Compound; Space group; Method; Cell volume per atom [A^3/atom]; lab value
rhombohedral ordered In₁.₅Ga₀.₅C₃N₆; #146; GGA-PBEsol; 13.4; -
rock-salt HfN; Fm-3m; GGA-PBE; 11.8; volume = 11.53 Å³/atom (diffraction)